Task: estimate the DFT-PBEsol result for ordered CsLaZn0.5Cd0.5Se3 in No. 38.
Answer: static dielectric constant κ 12

Q: What does DFT-PBEsol give for TiGeO4 in No. 65 (+1.5% uniaxial strain parallel to [001])?
A: The lowest Γ-point phonon frequency excluding acoustic modes (imaginary reported as negative) is 106.0 cm-1, the direction-averaged lattice contribution to the thermal conductivity at 300 K is 16.94 W/m·K and the lattice thermal conductivity (κxx + κyy + κzz)/3 at 300 K with one isotope per element is 17.18 W/m·K.

Q: What does HSE06+BSE give for tetragonal potassium azide?
A: The binding energy of the lowest zero-momentum exciton is 3.027 eV and the photon energy of the first optically allowed exciton resonance is 4.898 eV.

Q: What does DFT-PBEsol give for Ta2TiW3 in Cmmm?
A: The cell volume per atom is 16 Å³ per atom.

Q: What does DFT-HSE06 give for InGa3AsBi3 in Amm2?
A: The cell volume per atom is 31 Å³ per atom.

Q: What does DFT-HSE06 give for Ta4Nb2Mo3W3 in No. 139?
A: The cell volume per atom is 17 Å³ per atom.

Q: What does DFT-r2SCAN give for W5TiAl2 in No. 115?
A: The ρ(300 K) is 77 micro-ohm cm.

Q: What does DFT-HSE06 give for ZnMnP in P4/nmm (remark: doubtful: it relaxed to a cell whose proportions differ from the given one's by over 8%)?
A: The density of states N(E) averaged over approximately EF ± 0.2 eV is 0.112 states/eV per atom, the degree of spin polarisation around EF is 0.38 % and the highest spin magnetic moment among all atomic sites is 3.991 μB.

Task: estimate the DFT-HSE06 result for LaSnN in P4/nmm (remark: without LO-TO splitting).
Answer: maximum zone-center phonon frequency (no LO-TO splitting) 503 cm-1

Task: estimate the DFT-r2SCAN result for Pt2Mo-type VNi2 (+3% strain along [001], no Poisson relaxation).
Answer: average nearest-neighbor distance 2.503 Å, distance from nickel to the closest atom in its first coordination shell 2.503 Å and distance from nickel to the furthest atom in its first coordination sphere 2.598 Å

Task: estimate the PET-OMat-S (machine-learned potential) result for CuSbS in No. 31.
Answer: GH 21.34 GPa, Young's modulus E in the Hill approximation 58.25 GPa, VRH Poisson's ratio 0.365, polycrystalline longitudinal sound velocity 4.073 km/s, polycrystalline transverse sound velocity 1.877 km/s and Debye temperature derived from elastic moduli 232.5 K

Q: What does r2SCAN+SOC give for Th3P4-type zirconium(IV) nitride (+2% equibiaxial strain in (001))?
A: The E(ε) − E(0) is 9.483 meV per atom and the average of the two in-plane principal stresses (tension taken as positive) is 6.307 GPa.

Q: What does DFT-r2SCAN give for Mg4NiCu in No. 97?
A: The formation energy is -0.1 eV atom⁻¹.

Q: What does PET-OMat-S (machine-learned potential) give for AgInSn2 in P4/mmm?
A: The lowest Γ-point phonon frequency excluding acoustic modes (imaginary reported as negative) is 42.20 cm-1.

Q: What does PET-MAD-S 1.6 (machine-learned potential) give for CdIn2SiO6 in R-3?
A: The bulk elastic modulus is 165 GPa.

Q: What does r2SCAN+rVV10 give for FeCu2Pt in No. 123 (remark: doubtful: it includes the strain energy of another functional's geometry)?
A: The enthalpy of mixing ΔH_mix from the Pm-3m end members Fe3Pt and Cu3Pt is 54.11 meV per atom.

Q: What does HSE06+D3(BJ) give for β-oxalic acid (C2H2O4)?
A: The lowest Γ-point phonon frequency excluding acoustic modes (imaginary reported as negative) is 59.59 cm-1.

In experiments on ZrPtGe (Pnma), the volume is 16.91 Å³/atom (295 K, diffraction).
Task: estimate the DFT-r2SCAN result for ZrPtGe in No. 187.
Answer: cell volume per atom 17 Å³ per atom

Task: estimate the r2SCAN+D3(BJ) result for TiMo3S6Te2 in No. 156.
Answer: density of states N(E) averaged over approximately EF ± 0.4 eV 0.176 states/eV per atom

Task: estimate the DFT-r2SCAN result for Ba3Hf2SnO9 in No. 164.
Answer: cell volume per atom 14 Å³ per atom

Q: What does DFT-r2SCAN give for Sr2LaNbO6 in No. 87?
A: The cell volume per atom is 15 Å³ per atom.

Q: What does HSE12 give for CdZn2Se3 in Cc?
A: The computed energy band gap is 2.3 eV.

Experiment gives CoAs (Pnma) a volume of 13.52 Å³/atom (diffraction).
Q: What does PET-OMat-S (machine-learned potential) give for cobalt arsenide in No. 62?
A: The cell volume per atom is 13 Å³ per atom.

Task: estimate the DFT-PBEsol result for FrNaHgS2 in No. 119 (remark: doubtful).
Answer: mean high-frequency relative permittivity 6.198 and directionally averaged long-wavelength refractive index 2.490

Q: What does DFT-PBEsol give for ordered Zr0.5Ti1.5C in No. 6?
A: The cell volume per atom is 14 Å³ per atom.

Task: estimate the PBEsol+DMFT result for RhIn2 in No. 225.
Answer: maximum long-time d-shell magnetic moment in the paramagnetic phase 0.034 μB, maximum equal-time d-shell moment 1.109 μB and quasiparticle mass renormalization 1.057

Q: What does DFT-HSE06 give for lithium hexafluorotitanate in No. 162 (+1.12% shear, axes [0001] and [1-100])?
A: The computed energy band gap is 6.9 eV.

Q: What does DFT-PBEsol give for LiSc2BiO6 in No. 146 (at p = 8 GPa) (remark: without LO-TO splitting)?
A: The maximum zone-center phonon frequency (no LO-TO splitting) is 656 cm-1.

Q: What does AM05 give for In4P3Bi in No. 215 (lattice parameters set to In4As3Bi values) (remark: without LO-TO splitting)?
A: The maximum zone-center phonon frequency (no LO-TO splitting) is 253 cm-1.

Task: estimate the SevenNet-l3i5 (machine-learned potential) result for Lu2PtO2 in No. 139.
Answer: formation energy -2.6 eV atom⁻¹

Task: estimate the DFT-PBEsol result for CdZn5S4Se2 in No. 156.
Answer: computed energy band gap 0.8 eV

Task: estimate the DFT-PBEsol result for ordered Mg0.5Zn0.5O in No. 123 (+1% uniaxial strain parallel to [110]).
Answer: cell volume per atom 10 Å³ per atom